## β-GaN
AM05+SOC results
volume: 11 Å³ per atom
lab value: GaN (P63mc): volume 11.52 Å³/atom (diffraction)

## FePt (Pm-3m, No. 221)
MACE-MPA-0 (machine-learned potential) results
remark: not the ground state
formation energy: -0.1 eV per atom
lab value: FePt (P4/mmm): formation enthalpy -46 kJ/mol (high-temperature direct synthesis calorimetry)

## ordered Ta0.5Nb0.5N (Pm, No. 6), -2% strain applied along the [100] axis
rev-vdW-DF2 results
calculated band gap: 0.0 eV

## CrN2Ta (Cm, No. 8), fixed CrMoN2 cell
HSE03 results
largest spin moment on one atom: 1.737 μB

## cubic perovskite GeI3Rb, fixed CsGeI3 cell
PBEsol results
remark: doubtful: the gap is so narrow that the bands may be inverted
hole mass (harmonic mean over directions): 0.028 m_e

## HfO6Pb2Ti (I4mm, No. 107), +2% biaxial strain parallel to (100)
PBEsol results
electron effective mass: 0.49 electron masses

## MoN2Zr (P-6m2, No. 187)
PET-MAD-S 1.6 (machine-learned potential) results
shear modulus (Hill average): 144.8 GPa
Young's modulus (Hill average): 363.2 GPa
elastic constant C11: 437.6 GPa
elastic constant C12: 179.8 GPa
elastic constant C13: 120.6 GPa
elastic constant C33: 499.8 GPa

## HgN2Ti2 (P4mm, No. 99), under an applied pressure of 10 GPa
PET-OMAD-S (machine-learned potential) results
volume: 14 Å³ per atom

## FeMnNi (P3m1, No. 156), strained +5.4% in shear between [0001] and [1-100]
PET-OMAD-S (machine-learned potential) results
energy relative to the unstrained cell: 11.25 meV/atom
shear stress: 6.688 GPa

## Fe3Se4 (C2/m, No. 12), -0.8% biaxial strain parallel to (010)
PBEsol results
volume: 15 Å³ per atom
lab value: unstrained Fe3Se4 (C2/m): volume 17.70 Å³/atom (diffraction)

## AsBInSb (R3m, No. 160), under an applied pressure of 3 GPa
PBE results
density of states within about 0.2 eV of the Fermi level: 0.329 states/eV per atom
mean Fermi velocity: 9.338 10⁵ m/s

## Bi2O2Se (I4/mmm, No. 139)
PW91 results
elastic constant C33: 111.6 GPa
elastic constant C44: 9.56 GPa